DFT results

PBEsol predicts that Ca2LaPt2PdCd3 (Amm2) has a ρ_calc of 8.822 g/cm³, an average nearest-neighbor distance ⟨dNN⟩ of 2.872 angstrom, a cell length a of 4.102 angstrom, a unit-cell parameter b of 12.82 angstrom and a c-axis lattice parameter of 7.536 angstrom.

PBEsol gives PbMnMgF6 (P312) a ρ_calc of 5.068 g/cm³, an average nearest-neighbor distance ⟨dNN⟩ of 2.060 angstrom, a cell length a of 5.422 angstrom, a c-axis lattice parameter of 5.154 angstrom and a ⟨dNN⟩ (Mg site, 6-fold coordination) of 1.996 angstrom.

r2SCAN gives AuCuSe (Cmcm) a ρ_calc of 9.263 g/cm³, an average nearest-neighbor distance ⟨dNN⟩ of 2.446 angstrom, a cell length a of 4.043 angstrom, a unit-cell parameter b of 7.587 angstrom, a c-axis lattice parameter of 7.937 angstrom and a ⟨dNN⟩ (Se site, 5-fold coordination) of 2.448 angstrom.

r²SCAN+rVV10 predicts that 1T-SnSe2 has a ρ_calc of 5.816 g/cm³, an average nearest-neighbor distance ⟨dNN⟩ of 2.713 angstrom, a cell length a of 3.826 angstrom, a c-axis lattice parameter of 6.232 angstrom and a min. NN distance for Sn of 2.713 angstrom. Experiment gives it a density of 6.01 g/cm³ (trigonal) and a = 3.81, c = 6.133 Å (hexagonal layered, powder X-ray diffraction).

r2SCAN predicts that MnGe2O5 (P-1) (remark: not the ground state) has a ρ_calc of 5.436 g/cm³, an average nearest-neighbor distance ⟨dNN⟩ of 1.823 angstrom, a cell length a of 5.197 angstrom, a unit-cell parameter b of 5.532 angstrom, a c-axis lattice parameter of 6.840 angstrom and a ⟨dNN⟩ (Mn site, 7-fold coordination) of 2.318 angstrom.

r2SCAN gives Be2Zn3S4Te (R3m) a ρ_calc of 4.078 g/cm³, an average nearest-neighbor distance ⟨dNN⟩ of 2.269 angstrom, a cell length a of 3.779 angstrom, a c-axis lattice parameter of 46.42 angstrom and an average distance from the Be site to its first coordination shell of 2.284 angstrom.

PBEsol predicts that Tl4IrS4 (C2/m) has a ρ_calc of 9.441 g/cm³, an average nearest-neighbor distance ⟨dNN⟩ of 2.577 angstrom, a cell length a of 10.51 angstrom, a unit-cell parameter b of 7.035 angstrom, a c-axis lattice parameter of 5.473 angstrom and a lattice parameter β (conventional cell) of 98.56 degrees.

r2SCAN gives Sn3In2Se3Te3 (C2/m) a ρ_calc of 6.202 g/cm³, an average nearest-neighbor distance ⟨dNN⟩ of 2.895 angstrom, a cell length a of 13.56 angstrom, a unit-cell parameter b of 6.047 angstrom, a c-axis lattice parameter of 8.369 angstrom and a lattice parameter β (conventional cell) of 109.8 degrees.

PBEsol predicts that Y3Lu3Al2N (Fmm2) has a ρ_calc of 7.000 g/cm³, an average nearest-neighbor distance ⟨dNN⟩ of 2.514 angstrom, a cell length a of 9.266 angstrom, a unit-cell parameter b of 9.418 angstrom, a c-axis lattice parameter of 9.347 angstrom and an average distance from the Y site to its first coordination shell of 2.352 angstrom.

r2SCAN predicts that ordered MnSi0.5Ge0.5 (P21) has a ρ_calc of 6.913 g/cm³, an average nearest-neighbor distance ⟨dNN⟩ of 2.371 angstrom, a cell length a of 4.658 angstrom, a unit-cell parameter b of 4.658 angstrom, a c-axis lattice parameter of 4.663 angstrom and a lattice parameter β (conventional cell) of 90.81 degrees.

r2SCAN gives CaAgBr4 (I4/mcm) a ρ_calc of 4.457 g/cm³, an average nearest-neighbor distance ⟨dNN⟩ of 2.679 angstrom, a cell length a of 7.221 angstrom, a c-axis lattice parameter of 13.36 angstrom and an average distance from the Br site to its first coordination shell of 2.604 angstrom.

r2SCAN gives BaLa5O8 (I-4) a ρ_calc of 7.170 g/cm³, an average nearest-neighbor distance ⟨dNN⟩ of 2.457 angstrom, a cell length a of 7.738 angstrom, a c-axis lattice parameter of 7.425 angstrom and a ⟨dNN⟩ (O site, 9-fold coordination) of 2.754 angstrom.

r²SCAN+D3(BJ) gives Ag2HfCl6 (R-3) a ρ_calc of 4.693 g/cm³, an average nearest-neighbor distance ⟨dNN⟩ of 2.476 angstrom, a cell length a of 6.567 angstrom, a c-axis lattice parameter of 17.25 angstrom and a ⟨dNN⟩ (Hf site, 6-fold coordination) of 2.445 angstrom.

PBEsol gives Mn4FePt3 (Pmmm) a ρ_calc of 13.18 g/cm³, an average nearest-neighbor distance ⟨dNN⟩ of 2.562 angstrom, a cell length a of 3.224 angstrom, a unit-cell parameter b of 4.116 angstrom, a c-axis lattice parameter of 8.172 angstrom and an average distance from the Pt site to its first coordination shell of 2.704 angstrom.

PBEsol gives ErZrCo2 (Fm-3m) ((110) in-plane biaxial strain of -3%) a ρ_calc of 9.956 g/cm³, an average nearest-neighbor distance ⟨dNN⟩ of 2.673 angstrom, a shortest Co–neighbor distance in the first coordination shell of 2.669 angstrom, a maximum first-shell Co–neighbour separation r_max of 2.798 angstrom and a strain perpendicular to the (110) plane of 2.951 %.

r2SCAN gives Sr4N4ClF (C2) a ρ_calc of 4.047 g/cm³, an average nearest-neighbor distance ⟨dNN⟩ of 2.039 angstrom, a cell length a of 14.09 angstrom, a unit-cell parameter b of 4.114 angstrom, a c-axis lattice parameter of 6.727 angstrom and a lattice parameter β (conventional cell) of 104.0 degrees.

HSE06+D3 gives H2InCl5 (P1) a ρ_calc of 2.277 g/cm³, an average nearest-neighbor distance ⟨dNN⟩ of 1.767 angstrom, a cell length a of 5.417 angstrom, a unit-cell parameter b of 6.732 angstrom, a c-axis lattice parameter of 6.897 angstrom and a ⟨dNN⟩ (In site, 4-fold coordination) of 2.402 angstrom.

PBEsol gives ErAgSi (P-62m) a ρ_calc of 8.735 g/cm³, an average nearest-neighbor distance ⟨dNN⟩ of 2.746 angstrom, a cell length a of 6.915 angstrom, a c-axis lattice parameter of 4.176 angstrom and a ⟨dNN⟩ (Si site, 9-fold coordination) of 2.820 angstrom.

HSE06 gives Zn3SnCd6S2Te8 (P1) a ρ_calc of 5.414 g/cm³, an average nearest-neighbor distance ⟨dNN⟩ of 2.638 angstrom, a cell length a of 7.670 angstrom, a unit-cell parameter b of 7.724 angstrom, a c-axis lattice parameter of 11.97 angstrom and an average distance from the Sn site to its first coordination shell of 2.947 angstrom.

HSE06 predicts that KLiWO4 (I-4) has a ρ_calc of 3.583 g/cm³, an average nearest-neighbor distance ⟨dNN⟩ of 1.952 angstrom, a cell length a of 5.687 angstrom, a c-axis lattice parameter of 8.422 angstrom and a ⟨dNN⟩ (W site, 4-fold coordination) of 1.779 angstrom.

r2SCAN gives Ta2Co7 (C2/m) a ρ_calc of 11.82 g/cm³.

r2SCAN gives B3AlN3As (Pmm2) a ρ_calc of 3.608 g/cm³, an average nearest-neighbor distance ⟨dNN⟩ of 1.657 angstrom, a cell length a of 2.578 angstrom, a unit-cell parameter b of 2.723 angstrom, a c-axis lattice parameter of 11.56 angstrom and an average distance from the N site to its first coordination shell of 1.584 angstrom.

r²SCAN+rVV10 predicts that TlNiRhCl6 (P-31m) has a ρ_calc of 4.186 g/cm³, an average nearest-neighbor distance ⟨dNN⟩ of 2.420 angstrom, a cell length a of 6.112 angstrom, a c-axis lattice parameter of 14.19 angstrom and a ⟨dNN⟩ (Tl site, 3-fold coordination) of 2.843 angstrom.

PBEsol predicts that La (P63/m) has a ρ_calc of 6.692 g/cm³, an average nearest-neighbor distance ⟨dNN⟩ of 3.641 angstrom, a cell length a of 7.330 angstrom, a c-axis lattice parameter of 5.926 angstrom and an average distance from the La site to its first coordination shell of 3.641 angstrom. In the lab, La (hcp, P63/mmc) shows a density of 6.17 g/cm³.

r2SCAN predicts that Sn4HgSe2Te3 (R3m) has a ρ_calc of 6.848 g/cm³, an average nearest-neighbor distance ⟨dNN⟩ of 3.021 angstrom, a cell length a of 4.393 angstrom, a c-axis lattice parameter of 52.93 angstrom and a ⟨dNN⟩ (Hg site, 6-fold coordination) of 3.048 angstrom.

r2SCAN predicts that TaHfW4 (C2/m) has a ρ_calc of 17.85 g/cm³, an average nearest-neighbor distance ⟨dNN⟩ of 2.752 angstrom, a cell length a of 10.37 angstrom, a unit-cell parameter b of 3.212 angstrom, a c-axis lattice parameter of 6.434 angstrom and a lattice parameter β (conventional cell) of 108.1 degrees.

r2SCAN predicts that Sc4RhCu2Pb (R-3m) has a ρ_calc of 6.822 g/cm³, an average nearest-neighbor distance ⟨dNN⟩ of 2.729 angstrom, a cell length a of 4.716 angstrom, a c-axis lattice parameter of 23.40 angstrom and a ⟨dNN⟩ (Pb site, 14-fold coordination) of 3.171 angstrom.

PBEsol gives Mo4CoGaS8 (F-43m) a ρ_calc of 5.418 g/cm³, an average nearest-neighbor distance ⟨dNN⟩ of 2.217 angstrom, a cell length a of 9.805 angstrom and a ⟨dNN⟩ (Mo site, 6-fold coordination) of 2.455 angstrom.

r2SCAN gives ZrTeF2 (Pmmn) a ρ_calc of 6.796 g/cm³, an average nearest-neighbor distance ⟨dNN⟩ of 2.496 angstrom, a cell length a of 3.850 angstrom, a unit-cell parameter b of 5.297 angstrom, a c-axis lattice parameter of 6.154 angstrom and a ⟨dNN⟩ (Zr site, 6-fold coordination) of 2.329 angstrom.

r2SCAN gives Sr3Ga2Cu2O5Se2 (I4/mmm) a ρ_calc of 6.061 g/cm³, an average nearest-neighbor distance ⟨dNN⟩ of 2.237 angstrom, a cell length a of 3.919 angstrom, a c-axis lattice parameter of 27.38 angstrom and a ⟨dNN⟩ (Ga site, 5-fold coordination) of 1.957 angstrom.

r2SCAN predicts that TiNb2Pb (P42/mmc) has a ρ_calc of 9.623 g/cm³, an average nearest-neighbor distance ⟨dNN⟩ of 2.742 angstrom, a cell length a of 5.324 angstrom, a c-axis lattice parameter of 5.367 angstrom and a ⟨dNN⟩ (Pb site, 12-fold coordination) of 2.984 angstrom.

PBEsol predicts that La4TiTeSe2 (I4/mmm) has a ρ_calc of 6.304 g/cm³, an average nearest-neighbor distance ⟨dNN⟩ of 3.013 angstrom, a cell length a of 6.187 angstrom, a c-axis lattice parameter of 12.24 angstrom and a ⟨dNN⟩ (Ti site, 6-fold coordination) of 3.037 angstrom.